{"formula": "rock-salt AgCl", "sg": "Fm-3m", "lab value": "shear modulus 7.1 GPa, Young's modulus 20 GPa, C11 60.1 GPa (NaCl type, single crystal, 298 K), C12 36.2 GPa (single crystal, 293 K, ultrasonic), C44 6.16 GPa (rock-salt, single crystal, 300 K)", "xc": "GFN1-xTB (tight binding)", "isotropic shear modulus μ (Hill approximation) [GPa]": 8.88, "aggregate Young's modulus Y (VRH) [GPa]": 25.44, "single-crystal elastic constant C11 [GPa]": 105.2, "single-crystal elastic constant C12 [GPa]": 42.25, "single-crystal elastic constant C44 [GPa]": 2.36}
{"formula": "tetragonal Si2CGe", "sg": "P-4m2, tetragonal", "case": "uniaxial strain ε = +1% along [110]", "xc": "DFT (PBE)", "average DOS within approximately ±0.2 eV of the Fermi level [states/eV per atom]": 0.068, "energy difference ΔE with respect to the unstrained lattice [meV/atom]": 0.786, "uniaxial stress (tension positive) [GPa]": 1.736}
{"formula": "cubic Ba2Ta2O7", "sg": "Fd-3m, cubic", "xc": "revTPSS", "calculated minimum vertical band gap [eV]": 1.210}
{"formula": "pyrophanite (manganese titanate)", "sg": "R-3, rhombohedral", "lab value": "ordered moment 4.529 μB (for Mn, 5 K, neutron powder diffraction)", "xc": "DFT (PBEsol)", "maximum local spin moment [Bohr magnetons]": 4.228}
{"formula": "Li2Cd5", "sg": "P4/mbm", "xc": "r2SCAN meta-GGA", "volume per atom [Å3/atom]": 20.7}
{"formula": "cubic NiHgF3", "sg": "Pm-3m, cubic", "case": "FM", "xc": "DFT (PBE)", "calculated bandgap energy [eV]": 0.00}
{"formula": "trigonal MgCdHgSe3", "sg": "P3m1, trigonal", "xc": "DFT (PBEsol)", "remark": "doubtful: the gap is so narrow that the bands may be inverted", "directional harmonic mean hole mass ⟨1/m_h*⟩⁻¹ [m₀]": 0.097}
{"formula": "rhombohedral LiAg", "sg": "R-3m, rhombohedral", "lab value": "LiAg (Pm-3m): volume 15.90 Å³/atom (diffraction)", "xc": "DFT (PBE)", "remark": "doubtful", "volume per atom [Å3/atom]": 16.7}